Simulation summary

formula  symmetry  system  functional  remark  result  lab value
MgHgZnTe$_{3}$(11$\bar{2}$0) surface  No. 156  film thickness 4.5 Å  PBE  -  ionisation energy 5.42 eV  -
AlN  No. 36  (10$\bar{1}$0) biaxial strain, ε$_{∥}$ = +3%  r²SCAN  -  computed largest E$_{g}$ near the Fermi energy 4.442 eV; computed energy gap between occupied and unoccupied states 4.442 eV  unstrained AlN (phase not stated): band gap 6.2 eV (extrapolated to 0 K, Varshni fit)
rhombohedral WS$_{2}$  -  atomically thin sheet, 2 ML  r2SCAN+rVV10  doubtful  electron affinity χ 3.89 eV  -
MgSiO$_{3}$(001) surface  No. 62  film thickness 9.7 Å  CHGNet 0.3.0 (machine-learned potential)  -  surface energy σ 0.96 J/m2  -
GaAl2P3  Imm2  (100) surface, 5.8 Å film  PBEsol  -  computed smallest direct gap 0.607 eV  -
CdAsTe$_{3}$  No. 12  -  PET-OMat-S (machine-learned potential)  doubtful: it includes the strain energy of another functional's geometry  ΔH$_{f}$ -0.02 eV/atom  -
Ge$_{2}$SbAuTe$_{5}$(11$\bar{2}$0) surface  No. 156  film thickness 8.5 Å  LDA  doubtful: it includes the strain energy of another functional's geometry  surface energy σ 0.51 J/m2  -
FeCoB  Fmmm  (110) surface, 5.3 Å film  LDA  doubtful: it includes the strain energy of another functional's geometry  surface energy σ 3.49 J/m2  -
Al2SeS  R3m  sheet, 2 layers  PBEsol  doubtful  electron affinity χ 4.14 eV  -
trigonal Te  No. 152  substitutional Bi dopant (BiTe), (0001)-oriented, in-plane biaxial strain of +1.2%, 1 of 27 sites doped  r²SCAN  doubtful: it includes the strain energy of another functional's geometry  substitution energy E$_{sub}$ -0.05 eV  -
AlInGa2S6  #146  -  PET-OMat-S (machine-learned potential)  -  ΔH$_{f}$ -0.61 eV/atom  -
In2Al3Sb5  R3m  (11-20) surface, 9.0 Å film  HSE06+D3(BJ)-ATM  -  computed bandgap energy 1.35 eV  -
Zn$_{2}$SnGeO$_{6}$  No. 146  neutral Sn antisite on the Zn site (SnZn) (site 2 of 2), simulation box of 40 atoms  PBEsol  -  avg. 1NN radial relaxation around the defect (+ outward, − inward) 0.241 Å; largest host-atom relaxation distance 0.252 Å  -
paraelectric LiTaO$_{3}$  -  -  LDA  -  V/N 10.3 Å³/atom  LiTaO3 (R3c): volume 10.57 Å³/atom (293 K, diffraction)
hcp Cu  P63/mmc  (0001) surface, 6.4 Å film  rSCAN  doubtful: it includes the strain energy of another functional's geometry  surface energy σ 1.47 J/m2  Cu (Fm-3m): mean surface energy 1.7 J/m² (approximate, solid-vapour)
GeSb$_{2}$S$_{2}$Te$_{2}$  No. 160  -  rev-vdW-DF2  doubtful: the k-points may have missed a band edge, or a crossing of bands  electron effective mass 0.15 m_0  -